First-principles data

* CuAsN2 (space group I-42d): PET-MAD-S 1.6 (machine-learned potential) (remark: without LO-TO splitting) ω_max(Γ) 746 cm^-1
* Al3Pd2La (space group P6/mmm): DFT (PBEsol) (remark: without LO-TO splitting) ω_max(Γ) 406 cm^-1
* ordered Hg0.5Zn0.5Se0.5Te0.5 (space group R3m): MACE-MPA-0 (machine-learned potential) (remark: without LO-TO splitting) ω_max(Γ) 183 cm^-1
* trigonal elemental selenium, +1% biaxial strain parallel to (0001): rVV10 (remark: without LO-TO splitting) ω_max(Γ) 195 cm^-1 [observed: unstrained Se (trigonal, P3121): highest zone-centre phonon 233 cm⁻¹ (vibrational spectroscopy)]
* NaCl-type cerium monoxide, -1.5% biaxial strain parallel to (111): DFT (PBEsol) (remark: without LO-TO splitting) ω_max(Γ) 388 cm^-1
* LaSi2TaO8 (space group I-4m2), at p = 7.5 GPa: SevenNet-0+D3(BJ) (machine-learned potential) (remark: without LO-TO splitting) ω_max(Γ) 1076 cm^-1
* NiAs-type nickel monotelluride: vdW-DF-cx (remark: without LO-TO splitting) ω_max(Γ) 210 cm^-1
* CdHgTe2 (space group P-4m2): DFT (PBEsol) (remark: without LO-TO splitting) ω_max(Γ) 148 cm^-1